When Ba3Pd7C2 [R-3m] is calculated with r2SCAN, the formation energy from the elements is -0.21 eV per atom.
When Ni$_2$B [I4/mcm] is calculated with r2SCAN, the average volume per atom is 8.5 Å³/atom. In experiments on it, the volume is 8.82 Å³/atom (diffraction).
We ran r2SCAN on Th$_2$B$_2$C$_3$ [Pnnm] and found that its average volume per atom is 13.7 Å³/atom.
We ran LDA on CeN [Fm-3m] and found that its elastic shear modulus is 80 GPa and its tensile modulus is 209 GPa.
We ran AFQMC on cohesion (with the RPA's size correction) on K2TeS4 [C2/m] and found that its atomisation energy per atom calculated with AFQMC is 3.03 eV per atom and its ratio of the correlation contribution to the total cohesive energy is 54 %.
We ran PBEsol against the same mixture relaxed again on Hf$_2$ZrC$_2$ [R-3m] (compare: mixture) and found that its formation energy with respect to competing phases (PBEsol) is 48 meV per atom.
We ran HSE06 on MgCrVO4 [Imma] and found that its magnetic moment per atom is 0.14 μB per atom.
When AgRhS$_2$ [P2$_1$/m] is calculated with HSE06, the computed VBM–CBM gap is 1.64 eV.
When LaThH$_4$ [P4/mmm] is calculated with the RPA on the volume (on r2SCAN's orbitals), the equilibrium volume V$_0$ within the random phase approximation (RPA) is 14.02 Å³/atom.
We ran r2SCAN+U on MnPO$_4$·H$_2$O [C2/c] and found that its formation energy from the elements is -1.96 eV per atom.
We ran r2SCAN on a (21-30) slab of Ti$_2$Mn$_3$Si [P6$_3$/mmc] and found that its vacuum work function is 3.77 eV.
We ran r2SCAN on V$_5$C$_2$ [C2/c] and found that its elastic shear modulus is 127 GPa and its tensile modulus is 329 GPa.
We ran r2SCAN on the (110) surface of L12 TaRh3 [Pm-3m] and found that its specific surface energy is 2.89 J m-2.
When a (11-20) slab of CdAlSbS [R3m] is calculated with r2SCAN+rVV10, the specific surface energy is 0.59 J m-2.
We ran r2SCAN+U on In3CrF6 [R-3] and found that its elastic shear modulus is 9 GPa and its tensile modulus is 24 GPa.
We ran r2SCAN+U on cobalt blue (CoAl$_2$O$_4$) and found that its formation energy from the elements is -2.83 eV per atom. Measurements on CoAl2O4 (Fd-3m) find a formation enthalpy of -1946.8 kJ/mol (cubic, 298 K).
We ran r2SCAN+rVV10 on CsLiCl$_2$ [P4/nmm] and found that its average volume per atom is 27.7 Å³/atom.
When Ni5Ir [C2/m] is calculated with PBEsol+DMFT at 600 K with a fixed double counting, paramagnetic, the band gap of the paramagnetic state from DMFT is 0.0 eV, the mass enhancement m*/m from DFT+DMFT is 1.60, the γ$_{DMFT}$ per f.u. is 42.9 mJ/(mol K²), the highest DMFT-calculated instantaneous local moment along the quantization axis is 1.06 Bohr magnetons and the largest persistent on-site moment along one axis in the paramagnetic DMFT solution is 0.25 Bohr magnetons.
We ran evGW0 from r2SCAN on P$_2$Cl$_4$ [P2$_1$/c] and found that its minimum direct band gap (evGW0) is 4.25 eV.
When Fe2MnGa [I4/mmm] is calculated with r2SCAN, the magnetic polarization (J = μ_0M) from r2SCAN is 2.01 T, the anisotropy field μ0H_A (self-consistent r2SCAN) is 0.6 T, the upper bound on (BH)_max from self-consistent r2SCAN is 666 kJ/m³ and the magnetic hardness parameter κ (self-consistent r2SCAN) is 0.38.
We ran the RPA on formation and cohesion (on r2SCAN's orbitals) on ullmannite-type PdSbS and found that its RPA cohesive energy is 3.45 eV per atom and its formation energy from exact exchange plus RPA correlation (EXX+RPA) is -0.43 eV per atom.
We ran r2SCAN on Ca$_4$As$_2$S [I-42d] and found that its formation energy from the elements is -1.67 eV per atom.
We ran DD-RSH-CAM with spin-orbit coupling on CdAlSbTe [R3m] and found that its computed VBM–CBM gap is 1.64 eV.
When β-Ti$_3$Au is calculated with r2SCAN, the calculated density is 8.59 g/cm3, the signed distance to the hull of all other phases (positive above) is -112 meV per atom, the cohesive energy E$_c$ is 4.76 eV per atom and the total density of states (TDOS) at E$_F$ is 0.85 per eV per atom.
When double perovskite Ba$_2$ScNbO$_6$ is calculated with r2SCAN, the elastic shear modulus is 101 GPa and the tensile modulus is 250 GPa.
We ran r2SCAN on TbIrIn$_5$ [P4/mmm] and found that its average volume per atom is 22.9 Å³/atom.
We ran HSE06 on V$_3$Si$_2$O$_8$ [Cmce] and found that its highest magnetic moment on any atom is 2.04 Bohr magnetons, its μ_0M_s is 0.00 T and its min(E$_{non}$-FM) − E$_{FM}$ is -107 meV per magnetic atom.
When Ba$_2$CaSi$_4$B$_2$O$_{14}$ [I-42m] is calculated with r2SCAN, the computed VBM–CBM gap is 5.53 eV.
We ran r2SCAN on the (001) surface of Y2FeCo2 [Immm] and found that its vacuum work function is 2.51 eV.
When CaMgSi [Pnma] is calculated with AFQMC on cohesion (against r2SCAN), the auxiliary-field quantum Monte Carlo correction to the cohesive energy is -0.16 eV per atom.
When a (312) slab of tetragonal Fe$_2$B [I4/mcm] is calculated with r2SCAN, the specific surface energy is 2.73 J m-2.
We ran r2SCAN+DMFT at 600 K with a fixed double counting, paramagnetic on Co$_{21}$Ga$_2$B$_6$ [Fm-3m] and found that its band gap of the paramagnetic state from DMFT is 0.0 eV, its highest DMFT-calculated instantaneous local moment along the quantization axis is 1.55 Bohr magnetons and its largest persistent on-site moment along one axis in the paramagnetic DMFT solution is 0.43 Bohr magnetons.